Computed values

At the HSE12s level, Y₃AuZn₂ (space group P-3m1) shows a volume of 23.3 Å³ per atom. According to PBEsol, ordered In₀.₇₅Ga₀.₂₅P₀.₇₅Sb₀.₂₅ (space group R3m) ([1-100] axis strained uniaxially by +1.5%) has a volume of 26.3 Å³ per atom. At the r2SCAN level, KHg2-type SrAl₂ shows a volume of 25.1 Å³ per atom. When Sr3SiO (Pnma) is measured, the volume is 25.54 Å³/atom (diffraction). According to HSE06, Sr₃SiO (space group Imma) has a volume of 25.5 Å³ per atom. At the r2SCAN level, magnesium indium oxide (space group P2₁/m) shows a volume of 13.4 Å³ per atom. At the r2SCAN level, PbSn4Se5 (space group C2/m) shows a volume of 27.7 Å³ per atom. According to PBEsol, ZnAlPS (space group R3m) has a volume of 19.8 Å³ per atom. Measurements on LaNbO4 (C2/c) find a volume of 13.95 Å³/atom (diffraction). According to r2SCAN, fergusonite lanthanum niobate has a volume of 14.0 Å³ per atom. At the r2SCAN+D3(BJ) level, W₂MoS₅Se (space group Cm) shows a volume of 18.4 Å³ per atom. At the HSE06 level, ordered YNi₄Sn₀.₅Ge₀.₅ (space group Immm) shows a volume of 14.4 Å³ per atom. As measured, BN (F-43m) has a volume of 5.91 Å³/atom (diffraction). According to LDA, boron nitride (space group Fmm2) has a volume of 8.6 Å³ per atom. According to mBEEF, Cs2Sn2Cl5I (space group Amm2) (+1% biaxial strain in the (001) plane) has a volume of 38.8 Å³ per atom.